Computed values

rev-vdW-DF2 gives Ta2W4Mo (R-3m) (+1.6% uniaxial strain along [0001]) a theoretical E<sub>g</sub> of 0.00 eV. PBEsol predicts that Nd<sub>3</sub>SrN (Pm-3m) has a theoretical E<sub>g</sub> of 0.00 eV. r2SCAN0 gives CaMnTe<sub>2</sub>O<sub>8</sub> (C2/m) (remark: doubtful: the cells may differ in a second way, such as a distortion that only some of them made, so their differences needn't come from the stated change) a theoretical E<sub>g</sub> of 2.23 eV. HSE06 gives SiN<sub>2</sub> (Pa-3) (uniaxial strain ∥ [110]: +1.5%) a theoretical E<sub>g</sub> of 6.57 eV. PBEsol+DMFT gives SrRu<sub>2</sub>BGe<sub>2</sub> (P4/mmm) a theoretical E<sub>g</sub> of 0.00 eV. PBEsol predicts that PtSe (P4<sub>2</sub>/mmc) (lattice fixed to that of PtS) has a theoretical E<sub>g</sub> of 0.44 eV. r2SCAN0 gives CsAgSeF<sub>6</sub> (P312) (lattice fixed to that of CsKSeF<sub>6</sub>) a theoretical E<sub>g</sub> of 6.34 eV. HISS predicts that Cs₂ThBr₅I (#107) has a theoretical E<sub>g</sub> of 5.09 eV. WC predicts that Ba<sub>2</sub>PdH<sub>4</sub> (I4/mmm) has a theoretical E<sub>g</sub> of 1.51 eV. HSE06 predicts that ZrSi<sub>2</sub>O<sub>6</sub> (C2/m) has a theoretical E<sub>g</sub> of 5.57 eV. r2SCAN+SOC gives Rb4Au4Se2TeS (Imm2) a theoretical E<sub>g</sub> of 2.03 eV. r2SCAN gives calcium pyrovanadate (Ca<sub>2</sub>V<sub>2</sub>O<sub>7</sub>) (C2/m) a theoretical E<sub>g</sub> of 3.56 eV. When Ca2V2O7 (P-1) is measured, the band gap is 2.67 eV (powder, UV-visible absorption edge). PBEsol gives MgScNS (P4/mmm) a theoretical E<sub>g</sub> of 0.51 eV. HSE12s gives Cu3Al (P4/mmm) a theoretical E<sub>g</sub> of 0.00 eV. optB86b-vdW gives VCrW (I4mm) a theoretical E<sub>g</sub> of 0.00 eV. r2SCAN gives Hf3Se2 (I4/mmm) (+1.5% uniaxial strain along [110], other dimensions held) a theoretical E<sub>g</sub> of 0.00 eV. HISS gives Cd<sub>2</sub>HgSTe<sub>2</sub> (Imm2) a theoretical E<sub>g</sub> of 1.20 eV. HSE06 predicts that YCoAl<sub>5</sub> (P4/mmm) has a theoretical E<sub>g</sub> of 0.00 eV. HISS gives Pb2SeTe (P4/nmm) (+2.4% biaxial strain in the (001) plane, other dimensions held) a theoretical E<sub>g</sub> of 1.04 eV. Measurements on unstrained PbSe0.5Te0.5 (alloy, Fm-3m) find a band gap of 0.3 eV (300 K, optical gap). LDA gives TiSn<sub>3</sub>C<sub>4</sub> (P3m1) a theoretical E<sub>g</sub> of 0.84 eV. r2SCAN+D3(BJ) predicts that In<sub>3</sub>GaB<sub>2</sub>As<sub>6</sub> (P3m1) has a theoretical E<sub>g</sub> of 0.00 eV. HSE06 predicts that Ga<sub>4</sub>NP<sub>2</sub>As (I-42m) has a theoretical E<sub>g</sub> of 1.51 eV. DD-r2SCANH gives Na<sub>2</sub>TlPS<sub>4</sub> (I-42m) a theoretical E<sub>g</sub> of 4.40 eV. PBEsol gives tetragonal VIr (under +1.8% shear between [110] and [001]) a theoretical E<sub>g</sub> of 0.00 eV. optB86b-vdW predicts that Sn<sub>5</sub>Si<sub>2</sub>C (P3m1) has a theoretical E<sub>g</sub> of 0.00 eV. HSE12s predicts that Zn3Y6Al2In (Immm) has a theoretical E<sub>g</sub> of 0.00 eV. HSEsol predicts that In<sub>7</sub>PSb<sub>6</sub> (I-4m2) has a theoretical E<sub>g</sub> of 0.20 eV. PBEsol predicts that CsRbTe (P4/nmm) (-1.5% biaxial strain in the (001) plane) has a theoretical E<sub>g</sub> of 1.89 eV. DD-RSH-CAM gives cesium azide (CsN<sub>3</sub>) (P4/mmm) a theoretical E<sub>g</sub> of 6.93 eV. PBEsol gives LiAgAl2 (P4/mmm) a theoretical E<sub>g</sub> of 0.00 eV. HSE06 predicts that HfFe<sub>5</sub> (P2/m) has a theoretical E<sub>g</sub> of 0.00 eV. TM gives Y<sub>2</sub>Pt<sub>3</sub>AuAl<sub>2</sub> (P3m1) a theoretical E<sub>g</sub> of 0.00 eV.